{"compound": "NbIrGe", "space_group": "P-6m2", "method": "optB88-vdW", "calculated energy gap [eV]": 0.00}
{"compound": "Hf2CrAuC", "space_group": "P4/mmm", "system": "at 4 GPa", "method": "r2SCAN meta-GGA", "calculated energy gap [eV]": 0.00}
{"compound": "LaAuS3", "space_group": "P21/m", "method": "HSE06 hybrid DFT", "calculated energy gap [eV]": 1.82}
{"compound": "P", "space_group": "Amm2", "system": "under biaxial strain of +2% in the (001) plane", "measured": "unstrained P (black phosphorus (orthorhombic), Cmce): band gap = 0.33 eV (4.4 K, scanning tunneling spectroscopy)", "method": "DFT-LDA", "calculated energy gap [eV]": 0.78}
{"compound": "CdScInO4", "space_group": "Imma", "method": "HSE06 hybrid DFT", "calculated energy gap [eV]": 3.48}
{"compound": "Ba2CaO3", "space_group": "C2/c", "system": "+3.6% shear strain between [001] and [010]", "method": "DFT (PBEsol)", "calculated energy gap [eV]": 3.15}
{"compound": "D022-Mn₃Ga", "space_group": "I4/mmm", "system": "ε_[001] = -1%, uniaxial", "measured": "unstrained Mn3Ga (tetragonal DO22, I4/mmm): band gap = 0 eV (a metal, no gap)", "method": "DFT-LDA", "calculated energy gap [eV]": 0.00}
{"compound": "Ba₃SrHf₄O₁₂", "space_group": "Amm2", "system": "under biaxial strain of +1.2% in the (001) plane", "method": "r2SCAN meta-GGA", "calculated energy gap [eV]": 4.20}
{"compound": "CoPd₅", "space_group": "P6̄2m", "method": "HSE06 hybrid DFT", "calculated energy gap [eV]": 0.00}
{"compound": "InAlSe3", "space_group": "C2/m", "system": "at 1.5 GPa", "method": "SCAN", "calculated energy gap [eV]": 1.10}
{"compound": "BaCd₂", "space_group": "Fd3̄m", "method": "HISS", "calculated energy gap [eV]": 0.00}
{"compound": "antiperovskite Mg₃NBi", "system": "at 10 gigapascals", "method": "DFT-LDA", "calculated energy gap [eV]": 0.88}
{"compound": "Ag₂Cu₂BiSb", "space_group": "P4̄m2", "method": "WC", "calculated energy gap [eV]": 0.00}
{"compound": "InAuNiSn", "space_group": "P3m1", "method": "SCAN", "calculated energy gap [eV]": 0.00}
{"compound": "Ag₂Au", "space_group": "I4/mmm", "system": "under biaxial strain of +2% in the (001) plane", "method": "HSE06 hybrid DFT", "calculated energy gap [eV]": 0.00}
{"compound": "MgCa2F6", "space_group": "P-31m", "method": "HSE06 hybrid DFT", "calculated energy gap [eV]": 9.05}
{"compound": "normal spinel MgAl₂O₄", "system": "ε_[111] = -4.5%, uniaxial", "method": "HSEsol", "calculated energy gap [eV]": 7.02}
{"compound": "Sc2In2O", "space_group": "R-3m", "method": "r²SCAN+rVV10", "calculated energy gap [eV]": 0.00}
{"compound": "Cu₂ZnSiS₄", "space_group": "Pc", "system": "under biaxial strain of +1.2% in the (100) plane", "measured": "unstrained Cu2ZnSiS4 (phase not stated): optical gap = 3.25 eV (300 K, unpolarized light, optical absorption)", "method": "DD-r²SCANH", "calculated energy gap [eV]": 3.21}
{"compound": "Pb2Ge2STe3", "space_group": "R3m", "system": "+3.6% biaxial strain in the (0001) plane", "method": "HSE06 hybrid DFT", "calculated energy gap [eV]": 1.07}
{"compound": "Sr₂Ca", "space_group": "R3̄m", "method": "DFT (PBEsol)", "calculated energy gap [eV]": 0.00}
{"compound": "ZrNbSb", "space_group": "I4/mmm", "system": "+2% (100) biaxial strain, out-of-plane dimension fixed", "method": "HSE06 hybrid DFT", "calculated energy gap [eV]": 0.00}
{"compound": "monteponite (CdO)", "system": "under biaxial strain of -1.5% in the (110) plane", "measured": "CdO (Fm-3m): optical gap = 2.3 eV (undoped)", "method": "rev-vdW-DF2", "calculated energy gap [eV]": 0.00}
{"compound": "L21 MnCo₂Ge", "system": "ε_[111] = -0.8%, uniaxial", "measured": "unstrained MnCo2Ge (L21 Heusler, Fm-3m): band gap = 0 eV (metallic, no gap)", "method": "DFT (PBEsol)", "calculated energy gap [eV]": 0.00}